DFT results

Cr2AuSe4 [Fd-3m]; N12; theoretical electronic band gap 0.00 eV
titanium telluride (TiTe₃) [No. 123]; BLYP; net magnetization 0.47 μB/atom
LaCoIn₆ intermetallic [No. 123]; HSE03; c33 91.64 GPa; c44 27.11 GPa; ν (Hill average) 0.310; longitudinal sound speed in the polycrystalline material 3.666 km s⁻¹; transverse sound velocity vt of the polycrystalline aggregate 1.922 km s⁻¹; elastic Debye temperature θD 221.2 K
Nb₃Al intermetallic [No. 123]; DFT-PBEsol; bulk elastic modulus 168 GPa [expt.: Nb3Al (Pm-3n): bulk modulus = 177 GPa (powder)]
yttrium tungsten copper oxide (YW₄Cu₃O₁₂) [No. 204]; DFT-PBEsol (remark: without LO-TO splitting); top zone-centre optical mode 673 cm^-1
Ti₂Pt₃Rh₃ intermetallic [No. 166]; PET-OMat-S (machine-learned potential); Hill shear modulus 137.5 GPa; Young's modulus (Voigt–Reuss–Hill average) 345.5 GPa; c11 435.5 GPa; c12 149.2 GPa; c13 123.5 GPa; c33 462.2 GPa
Na₃SbO₄ [No. 218]; MACE-MPA-0 (machine-learned potential); frequency of the lowest Γ-point optical mode (negative values denote imaginary frequencies) 48.30 cm^-1
C26H20N2O4S4 [C2/c]; rev-vdW-DF2; theoretical electronic band gap 1.00 eV